Computed values

HfMoCN [P3m1], -3% biaxial strain in the (0001) plane / DFT (PBE) / mean density of states in a window of roughly ±0.2 eV centred on EF 0.343 states/eV per atom / average Fermi velocity 3.723 10⁵ m/s
cadmoselite (cadmium selenide) / WC / calculated Eg (direct) 0.390 eV [expt.: band gap 1.74 eV (α, 298 K)]
tetragonal Al4RhRu3 [P4/mmm], P4/mmm ordered phase, 50% dissimilar pairs / r2SCAN meta-GGA / E − E(Im-3m ordering) -3.686 meV per atom
trigonal HgMgS2 [P3m1], +2% axial strain along [0001] at fixed cross-section / GW (G0W0 from PBE) / calculated bandgap energy 1.34 eV
tetragonal stannic oxide (SnO2) [P4_2/nmc] / DFT (PBEsol) / volume 11.4 Å³ per atom [expt.: SnO2 (P42/mnm): volume 11.91 Å³/atom (diffraction)]
tetragonal CaP2Pt2 [I4/mmm] / r2SCAN meta-GGA / volume 16.9 Å³ per atom
rhombohedral CGeSiSn [R3m] / vdW-DF-cx (remark: doubtful: it includes the strain energy of another functional's geometry) / formation energy per atom 0.21 eV atom⁻¹
HgTe [P3221], +2.25% biaxial strain in the (0001) plane, other dimensions held / DFT (PBEsol) / wavenumber of the lowest-lying optical phonon at the Brillouin zone centre (negative if imaginary) 18.03 cm⁻¹
tetragonal Al2GaInN4 [I-4], uniaxial [100] strain of -1.2% / PET-MAD-S 1.6 (machine-learned potential) / volume 11.8 Å³ per atom
monoclinic Ru3SeTe5 [Cm] / PET-OMat-S (machine-learned potential) / wavenumber of the lowest-lying optical phonon at the Brillouin zone centre (negative if imaginary) 67.10 cm⁻¹
monoclinic GeO4Si [C2], uniaxial [001] strain of -1.5% / DFT (PBEsol) / volume 15.7 Å³ per atom
TaVCo4 [F-43m], -1.2% uniaxial strain along [001] / DFT-LDA / mean density of states in a window of roughly ±0.2 eV centred on EF 1.767 states/eV per atom / maximum local spin moment 0.005 μ_B